{"formula": "Ce2Ni3Si5", "sg": "Ibam, no. 72", "xc": "r2SCAN", "avg. Bader vol. (Ce) [Å3]": 18.7, "avg. Bader vol. (Ni) [Å3]": 14.1, "avg. Bader vol. (Si) [Å3]": 15.3}
{"formula": "CsNa2GaF6", "sg": "R3", "xc": "r2SCAN", "magnitude of the Ga quadrupole coupling constant [MHz]": 0.732, "max. NQR freq. (Ga) [MHz]": 0.366}
{"formula": "Ni5InSb", "sg": "P4/mmm, no. 123", "xc": "r2SCAN", "free-carrier plasma frequency [eV]": 3.05, "rms Fermi velocity ⟨v_F²⟩^(1/2) [×10⁵ m/s]": 4.39, "ρλ [×10⁻¹⁶ Ω m²]": 25.9, "minimum plasma frequency [eV]": 2.69, "ħω_p (max) [eV]": 3.66, "ρ_0λ along the best axis [×10⁻¹⁶ Ω m²]": 19.4}
{"formula": "ScRuCu2", "sg": "P4/mmm, no. 123", "xc": "r2SCAN", "magnetic moment [μ_B/atom]": 0.13}
{"formula": "Tb2AuAl6Si4", "sg": "R-3m", "xc": "r2SCAN", "CIELAB lightness L*": 75, "a*": 2, "b* coordinate in CIELAB colour space": 2, "chroma (C*_ab)": 3}
{"formula": "Y3NiRh2", "sg": "P-3m1", "xc": "r2SCAN", "remark": "metallic, and in good metals electrons carry most of the heat", "Pugh's ratio B/G": 2.71, "longitudinal elastic wave velocity (v_l) [km/s]": 4.58, "shear wave velocity [km/s]": 2.28, "average sound velocity [km/s]": 2.55, "T_D [K]": 281, "theoretical minimum κ_L [W/m·K]": 0.70}
{"formula": "Sr4AgSn8", "sg": "Pmm2, no. 25", "xc": "r2SCAN", "bulk resistivity times mean free path along the axis where the product is largest [×10⁻¹⁶ Ω m²]": 78.9}
{"formula": "LaWN3", "sg": "P4mm, no. 99", "xc": "HSE06", "theoretical direct band gap [eV]": 0.63, "theoretical band gap including spin-orbit coupling [eV]": 0.08, "theoretical spin-orbit-corrected direct band-gap energy [eV]": 0.49, "measured": "LaWN3 (R3c): smallest direct gap 2.2 eV (powder), band gap 1.2 eV (powder)"}